## GaInO$_2$ (space group P4mm)
optB86b-vdW+U results
volume: 15.9 Å3/atom

## BrINa$_6$O$_2$ (space group P4/mmm)
DFT-PBEsol results
m$_e$*: 0.28 m_e

## rutile HfO$_2$
DFT-PBE results
remark: without LO-TO splitting
maximum zone-center phonon frequency (no LO-TO splitting): 771 1/cm
lab value: HfO2 (P21/c): highest zone-centre phonon = 773 cm⁻¹ (Raman scattering)

## NbTaW$_2$ (space group F$\bar{4}$3m), same cell size and shape as TaW$_2$Mo
RPBE results
theoretical band gap E$_g$: 0.00 eV

## wurtzite InN (space group P6$_3$mc), +1% biaxial strain in (11$\bar{2}$0), no Poisson relaxation
DFT-PBEsol results
remark: without LO-TO splitting
maximum zone-center phonon frequency (no LO-TO splitting): 546 1/cm
lab value: InN (F-43m): highest zone-centre phonon = 457 cm⁻¹ (film, Raman scattering)

## Bi$_2$O$_2$Se (space group I4/mmm)
DFT-PBE results
volume: 19.5 Å3/atom
lab value: volume = 18.49 Å³/atom (diffraction)

## S$_4$WZr (space group P2/m)
rev-vdW-DF2 results
unit-cell parameter a: 5.818 angstrom
cell parameter along the b axis: 3.395 angstrom
lattice parameter c: 5.911 angstrom
D$_{calc}$: 5.735 g cm⁻³
avg. NN distance r$_{NN}$: 2.462 angstrom
∠(a, c) of the conventional cell: 90.23 °

## CGe$_4$PbSi$_4$ (space group R3m)
PET-MAD-S 1.6 (machine-learned potential) results
compression modulus: 73 GPa

## AuInO$_2$ (space group P4mm)
rev-vdW-DF2 results
heat of formation: -0.41 eV/atom

## hexagonal Gd$_2$O$_3$ (space group P$\bar{3}$m1)
DFT-PBEsol results
D$_{calc}$: 8.692 g cm⁻³
avg. NN distance r$_{NN}$: 2.297 angstrom
unit-cell parameter a: 3.702 angstrom
lattice parameter c: 5.835 angstrom
average Gd-site bond length (7 nearest neighbors): 2.392 angstrom
lab value: Gd2O3 (Ia-3): density = 7.407 g/cm³ (291 K, pycnometry)

## Ge$_6$Mn$_3$Nb$_3$Y (space group P6mm)
DFT-PBEsol results
density of electronic states g(E) within roughly 0.4 eV on either side of the Fermi level: 0.500 states/eV per atom
spin polarization near the Fermi level: 10.96 %
maximum local spin moment: 2.024 μB

## Al$_2$Cu (space group P$\bar{3}$m1), +2% biaxial strain in (0001), no Poisson relaxation
DFT-PBEsol results
density of electronic states g(E) within roughly 0.2 eV on either side of the Fermi level: 0.236 states/eV per atom
⟨v$_F$⟩: 10.23 10⁵ m/s
avg. in-plane stress (+ = tension): 4.204 GPa

## GeSe$_6$Sn$_2$ (space group C2/m), under biaxial strain of -1.2% in the (001) plane
CHGNet 0.3.0+D3(BJ) (machine-learned potential) results
volume: 23.6 Å3/atom

## FeO$_3$Sc (space group R$\bar{3}$), same cell size and shape as GaFeO$_3$
DFT-PBE results
total magnetic moment per atom: 0.00 μ_B/atom

## Mo$_3$Nb (space group Cmmm), -2% [010] uniaxial strain
DFT (LDA) results
theoretical band gap E$_g$: 0.00 eV

## rock-salt TiN (space group Fm-3m), +1.5% uniaxial strain along [111]
DFT-PBE results
remark: without LO-TO splitting
maximum zone-center phonon frequency (no LO-TO splitting): 501 1/cm